## Bi2FeAlO6 in R-3, neutral Bi vacancy, 40-atom cell
PBEsol results
remark: not the ground state; doubtful
theoretical largest spacing between adjacent energy levels near the Fermi level: 0.421 eV

## In3GaP4 in R3m, rhombohedral
HSE06 results
theoretical largest spacing between adjacent energy levels near the Fermi level: 1.358 eV
theoretical HOMO-LUMO gap: 1.358 eV
measured: In0.75Ga0.25P (P63mc): band gap = 1.6 eV (nanostructure, 10 K, photoluminescence assigned to band-to-band emission)

## FrCuO in Cmcm, orthorhombic, F atom occupying an O lattice site, 8.33% F-doped
PBEsol results
theoretical largest spacing between adjacent energy levels near the Fermi level: 0.533 eV
theoretical HOMO-LUMO gap: 0.000 eV

## Cs3RbCd2Pb2 in Pm, monoclinic
HSE06 results
theoretical largest spacing between adjacent energy levels near the Fermi level: 0.611 eV
theoretical HOMO-LUMO gap: 0.611 eV

## chalcopyrite AgInSe2 in I-42d, Bi substituting for Ag, 1 in 8
HSE06 results
theoretical largest spacing between adjacent energy levels near the Fermi level: 1.054 eV
theoretical HOMO-LUMO gap: 0.000 eV
measured: undoped AgInSe2 (chalcopyrite, I-42d): band gap = 1.24 eV (direct)

## CsNaTiO3 in Cmcm, orthorhombic, Br atom occupying an O lattice site (6-fold site), sublattice concentration 1/24
DD-r2SCANH results
remark: doubtful
theoretical largest spacing between adjacent energy levels near the Fermi level: 3.966 eV

## LaOH in F-43m, cubic, P atom occupying an O lattice site, sublattice concentration 1/8
mBJ results
theoretical largest spacing between adjacent energy levels near the Fermi level: 2.721 eV
theoretical HOMO-LUMO gap: 0.000 eV

## CdAt2, neutral missing At atom in a sheet, supercell size: 36 atoms
HSE06 results
theoretical largest spacing between adjacent energy levels near the Fermi level: 2.664 eV
theoretical HOMO-LUMO gap: 0.000 eV